Calculated properties

Compound; Space group; Case; Theory; Result; observed
LiSiBO4; I-4; gap: G0W0; the Bethe-Salpeter equation (on r²SCAN's bands); "BSE-calculated electron–hole binding energy of the lowest-lying spin-singlet exciton 1.278 eV; splitting between the lowest singlet and the lowest bright exciton 0.000 meV; total oscillator strength of the lowest bright exciton 1.22 per nm³; oscillator strength f of the lowest-energy bright exciton, maximized over light polarization 1.8 per nm³; ΔE_ST 288.3 meV"; -
cubic cesium perchlorate; -; gap: HSE06; the Bethe-Salpeter equation (on r²SCAN's bands); "BSE-calculated electron–hole binding energy of the lowest-lying spin-singlet exciton 2.313 eV; splitting between the lowest singlet and the lowest bright exciton 1021 meV; total oscillator strength of the lowest bright exciton 3.38 per nm³; oscillator strength f of the lowest-energy bright exciton, maximized over light polarization 3.4 per nm³; ΔE_ST 729.7 meV"; -
ZnAl3TiN5; P63mc, hexagonal; gap: HSE06; the Bethe-Salpeter equation (on r²SCAN's bands); "BSE-calculated electron–hole binding energy of the lowest-lying spin-singlet exciton 0.219 eV; splitting between the lowest singlet and the lowest bright exciton 11 meV; total oscillator strength of the lowest bright exciton 1.16 per nm³; oscillator strength f of the lowest-energy bright exciton, maximized over light polarization 1.7 per nm³; ΔE_ST 3.6 meV"; -
ZnBe2O3; Cmc21, orthorhombic; -; the Bethe-Salpeter equation (on r²SCAN's bands); "BSE-calculated electron–hole binding energy of the lowest-lying spin-singlet exciton 0.466 eV; splitting between the lowest singlet and the lowest bright exciton 0.000 meV; total oscillator strength of the lowest bright exciton 0.98 per nm³; oscillator strength f of the lowest-energy bright exciton, maximized over light polarization 2.9 per nm³; ΔE_ST 127.0 meV"; -
strontium gallium tantalate; I4/m, tetragonal; -; the Bethe-Salpeter equation (on r²SCAN's bands); "BSE-calculated electron–hole binding energy of the lowest-lying spin-singlet exciton 0.985 eV; splitting between the lowest singlet and the lowest bright exciton 564 meV; total oscillator strength of the lowest bright exciton 0.99 per nm³; oscillator strength f of the lowest-energy bright exciton, maximized over light polarization 3.0 per nm³; ΔE_ST 263.3 meV"; -
titania; C2/m, monoclinic; -; the Bethe-Salpeter equation (on r²SCAN's bands); "BSE-calculated electron–hole binding energy of the lowest-lying spin-singlet exciton 0.841 eV; splitting between the lowest singlet and the lowest bright exciton 0.000 meV; offset above S_1 of the lowest singlet exciton that is not optically dark 0.000 meV; total oscillator strength of the lowest bright exciton 0.32 per nm³; oscillator strength f of the lowest-energy bright exciton, maximized over light polarization 1.0 per nm³; ΔE_ST 39.3 meV"; TiO2 (P42/mnm): exciton binding = 0.004 eV (by wavelength-modulated optical absorption, on a single crystal)
fergusonite lutetium niobate; -; -; the Bethe-Salpeter equation (on r²SCAN's bands); "BSE-calculated electron–hole binding energy of the lowest-lying spin-singlet exciton 1.014 eV; splitting between the lowest singlet and the lowest bright exciton 485 meV; offset above S_1 of the lowest singlet exciton that is not optically dark 82 meV; total oscillator strength of the lowest bright exciton 0.25 per nm³; oscillator strength f of the lowest-energy bright exciton, maximized over light polarization 0.8 per nm³; ΔE_ST 140.4 meV"; -
(H3O)AlF4; C2/m, monoclinic; gap: HSE06; the Bethe-Salpeter equation (on r²SCAN's bands); "BSE-calculated electron–hole binding energy of the lowest-lying spin-singlet exciton 1.710 eV; splitting between the lowest singlet and the lowest bright exciton 319 meV; total oscillator strength of the lowest bright exciton 2.46 per nm³; oscillator strength f of the lowest-energy bright exciton, maximized over light polarization 7.4 per nm³"; -